First-principles data

With r²SCAN, we obtain for GeP$_2$ (germanium diphosphide) [Pnma, No. 62] a calculated smallest valence-to-conduction band separation at the same k-point of 1.44 eV.

With HSE06, we obtain for CCs$_4$O$_3$Pt [P$\bar{6}$m2, No. 187] a calculated smallest valence-to-conduction band separation at the same k-point of 2.98 eV.

With HSE06, we obtain for orthorhombic SiSe2 [Ibam] a calculated smallest valence-to-conduction band separation at the same k-point of 2.86 eV.

With HSE06, we obtain for Be$_2$CaSb$_2$ [P$\bar{3}$m1, No. 164] a calculated smallest valence-to-conduction band separation at the same k-point of 1.62 eV.

Calculations on AuCl$_3$IRb$_2$ [Cmmm, No. 65] with HSE06 yield a calculated smallest valence-to-conduction band separation at the same k-point of 0.92 eV.

With HSE06, we obtain for RbS$_3$Ta [Cmc2$_1$, No. 36] a calculated smallest valence-to-conduction band separation at the same k-point of 1.94 eV.

Calculations on BBaClO$_2$ [P2$_1$, No. 4] with r²SCAN yield a calculated smallest valence-to-conduction band separation at the same k-point of 6.02 eV.

With r²SCAN+U, we obtain for CoO$_2$ (cobalt(IV) oxide) [I$\bar{4}$2d, No. 122] a calculated smallest valence-to-conduction band separation at the same k-point of 1.71 eV.

In experiments on Ca3Cl2Fe2O5 (I4/mmm), the band gap is 2.08 eV (ellipsometry). Calculations on Ca$_3$Cl$_2$Fe$_2$O$_5$ [Imm2, No. 44] with r²SCAN+U yield a calculated smallest valence-to-conduction band separation at the same k-point of 2.68 eV.

Calculations on Cu$_2$SiTe$_3$ [C2, No. 5] with r²SCAN yield a calculated smallest valence-to-conduction band separation at the same k-point of 0.19 eV.

With r²SCAN+U, we obtain for U$_3$O$_8$ (uranous-uranic oxide) [C2/m, No. 12] a calculated smallest valence-to-conduction band separation at the same k-point of 1.37 eV.

With r²SCAN, we obtain for Cl$_2$F$_3$Sb [Cm, No. 8] a calculated smallest valence-to-conduction band separation at the same k-point of 3.13 eV.

Calculations on BiLiO$_7$P$_2$ [P1, No. 1] with r²SCAN yield a calculated smallest valence-to-conduction band separation at the same k-point of 5.00 eV.

With r²SCAN+U, we obtain for Ac$_2$FeMnO$_6$ [C2/m, No. 12] a calculated smallest valence-to-conduction band separation at the same k-point of 1.30 eV.

Calculations on Ba$_4$Bi$_2$O [I$\bar{4}$2d, No. 122] with HSE06 yield a calculated smallest valence-to-conduction band separation at the same k-point of 0.34 eV.

With r²SCAN+rVV10, we obtain for Cs2Sn2Se2S3 [R3] a calculated smallest valence-to-conduction band separation at the same k-point of 1.91 eV.